Simulation summary

PBEsol+DMFT run on Tl2CuCl2Br2 [I4/mmm], -1% biaxial strain in the (110) plane finished: maximum dynamically screened moment of a d shell in the paramagnetic state = 0.015 μ_B, maximum instantaneous local moment of a d shell = 0.206 μ_B, QP mass enhancement = 1.000
TASK run on MgAl2O4 spinel [Fd-3m], -1.5% biaxial strain in the (110) plane, other dimensions held finished: theoretical lowest direct bandgap = 8.162 eV
mBEEF run on Mn3PtN [P-4m2] finished: DOS near EF (about ±0.4 eV) = 0.419 states/eV per atom, maximum local spin moment = 3.517 μ_B
vdW-DF2 run on HgTe [P6_3/mmc], at 2 GPa finished: cell volume per atom = 37.9 Å^3/atom; vs experimental value: HgTe (F-43m) at ambient pressure: volume = 33.70 Å³/atom (diffraction)
WC run on Pb2FeTaO6 [P4/mmm] (remark: not the ground state) finished: cell volume per atom = 12.6 Å^3/atom
r2SCAN+rVV10 run on NbSn2SSe5 [P3m1], at 1.5 GPa finished: DOS near EF (about ±0.2 eV) = 0.261 states/eV per atom
PBEsol run on Pb2Sn2MgSe5 [R3m] finished: DOS near EF (about ±0.2 eV) = 0.021 states/eV per atom
PBEsol+DMFT run on FeIr4In3 [P4/mmm], -1.2% biaxial strain in the (001) plane finished: maximum dynamically screened moment of a d shell in the paramagnetic state = 2.842 μ_B, maximum instantaneous local moment of a d shell = 3.002 μ_B
HISS run on Ca6Al2O [Fm-3m], on the lattice of Ca6In2O finished: theoretical Eg = 0.00 eV
HSE06 run on MgRuIn [Amm2] finished: DOS near EF (about ±0.2 eV) = 0.292 states/eV per atom
PBEsol+DMFT run on Zr4IrPdP2 [Pm] finished: maximum dynamically screened moment of a d shell in the paramagnetic state = 0.013 μ_B, maximum instantaneous local moment of a d shell = 0.837 μ_B, QP mass enhancement = 1.002
r2SCAN run on Fe3Au5 [P2/m] (remark: not the ground state) finished: net magnetic moment μ = 0.00 μB/atom
GFN1-xTB (tight binding) run on GaAlPAs [Pmm2], -2% biaxial strain in the (001) plane finished: cell volume per atom = 21.8 Å^3/atom
PBEsol run on Hf2N2O [C2/m], +2% biaxial strain in the (001) plane, other dimensions held finished: mh* (harmonic average over directions) = 0.887 m_e, E(ε) − E(0) = 14.40 meV/atom, mean in-plane stress σ∥ (positive = tensile) = 9.722 GPa
BEEF-vdW run on CaSn2Bi2 [R-3m], -3% biaxial strain in the (10-10) plane finished: theoretical Eg = 0.00 eV
r2SCAN run on TiAu2Al [P4/mmm] finished: net magnetic moment μ = 0.27 μB/atom